Simulation summary

| crystal | symmetry | theory | average volume per atom [A^3/atom] | expt. |
|---|---|---|---|---|
| Li₃Cl₂Br | I4/mmm | PBEsol+D3(BJ) | 16.6 | - |
| NaBi | P4/mmm | PET-OMat-S (machine-learned potential) | 29.2 | - |
| ordered Pt₃Ge₀.₅Sn₀.₅ | P4/mmm | DFT (PBE) | 16.2 | - |
| K2TiF6 | P-3m1 | AM05 | 15.2 | volume = 14.63 Å³/atom (diffraction) |
| GeBiSbTe₄ | R3m | rev-vdW-DF2 | 31.9 | - |
| Y₃Cu₂ | P6₃/m | DFT (PBEsol) | 23.1 | - |
| RhCo₂ | P3̄m1 | DFT (PBE) | 12.2 | - |
| InAlO3 | C2/m | DFT (PBEsol) | 11.8 | - |
| WZ GaAs | - | DFT (PBEsol) | 23.0 | GaAs (F-43m): volume = 22.59 Å³/atom (diffraction) |
| VMo₂GeSi₅ | Cm | SevenNet-0 (machine-learned potential) | 13.7 | - |
| ordered Zn₀.₅Cd₀.₅Te | P4̄m2 | PET-MAD-S 1.6 (machine-learned potential) | 31.7 | - |
| SnO2 | P42/nmc | MACE-MPA-0+D3(BJ) (machine-learned potential) | 11.5 | SnO2 (P42/mnm): volume = 11.92 Å³/atom (diffraction) |
| InGaBi2 | P3m1 | DFT (PBE) | 36.7 | - |
| BN | P6̄m2 | rev-vdW-DF2 | 8.9 | BN (F-43m): volume = 5.91 Å³/atom (diffraction) |
| HfSn₃O₈ | P4̄2m | SevenNet-0 (machine-learned potential) | 11.8 | - |
| BaSnHf₂O₆ | Amm2 | MACE-MPA-0 (machine-learned potential) | 14.8 | - |
| WIrO4 | Cmmm | DFT (PBE) | 11.3 | - |
| Mg4CdO5 | Immm | PET-OMat-S (machine-learned potential) | 10.6 | - |
| wurtzite CdS | P63mc | DFT (PBE) | 26.0 | volume = 25.12 Å³/atom (diffraction) |
| SrZn₂N₂ | P2/m | PET-OMat-S (machine-learned potential) | 15.3 | - |
| ordered InTe₀.₅Se₀.₅ | P6₃mc | rev-vdW-DF2 | 33.2 | - |
| TiSnO₄ | Cmmm | MACE-MPA-0 (machine-learned potential) | 11.6 | - |
| PbSn₄Se₅ | I4/mmm | SevenNet-l3i5 (machine-learned potential) | 28.3 | - |
| MnVSi₂ | P2₁ | DFT (PBEsol) | 12.1 | - |